Simulation summary

Within HSE06+D3, ZrS$_2$Cl$_2$ [P2$_1$/c, no. 14] is found to have a formation energy of -1.37 eV per atom.

Within hybrid DFT (HSE06), Cs$_3$As$_2$Cl$_9$ [R3m, no. 160] is found to have a calculated least direct gap of 4.09 eV.

Within DFT (LDA), SrYPd$_2$ [R3, no. 146] is found to have a formation energy of -0.66 eV per atom.

Within DFT (r2SCAN), Rh$_4$P$_3$Te$_5$ [R3, no. 146] is found to have a density of 8.03 g/cm³, an energy above competing phases of 78 meV/atom, a cohesive energy of 4.10 eV/atom and a states at Fermi level of 0.44 per eV per atom.

Within DFT-PBEsol, V$_2$CrB$_6$ [P6/mmm, no. 191] (remark: the magnetic order is undecided) is found to have a largest atomic moment of 0.88 μB, a magnetisation of 0.00 T, a size of the spin polarisation at Fermi level of 0.0 % and a lead of parallel spins over the best other order of -2 meV per magnetic atom.

Zn3(AsO4)2 [P21/c] was studied in DFT (r2SCAN), where its magnetic moment equals 0.00 μB per atom.

Within r2SCAN+rVV10, the (010) surface of CsInZr2O6 [C2/m] (another cut) (remark: may be polar) is found to have a surface energy of 1.27 J/m².

Within DFT (r2SCAN), a neutral silicon monovacancy in AlSiS$_3$ [R$\bar{3}$, no. 148] (Si-rich limit) is found to have a formation energy of 2.67 eV.

a 2H-AlN layer (5 µm, 3e16 cm⁻³ doping) was studied in Quantum ESPRESSO (PBE), where its breakdown voltage equals 2200 V, its peak field at breakdown equals 6.04 MV/cm, its log10 of the tunnelling current at breakdown equals -4.08 A/cm² and its electrons' drift velocity at breakdown equals 0.816 10⁷ cm/s.

Within r2SCAN+rVV10, Na$_2$ThTe$_3$ [C2/c, no. 15] is found to have a magnetic moment of 0.00 μB per atom.

ScO(OH) [Cmc2$_1$, no. 36] was studied in r2SCAN+rVV10 (remark: without LO-TO splitting), where its highest zone-center phonon equals 3280 cm⁻¹.

SrCu$_5$ [Cmcm, no. 63] was studied in DFT (r2SCAN), where its volume equals 16.2 Å³ per atom. Measurements on SrCu5 (P6/mmm) find a volume of 16.21 Å³/atom (diffraction).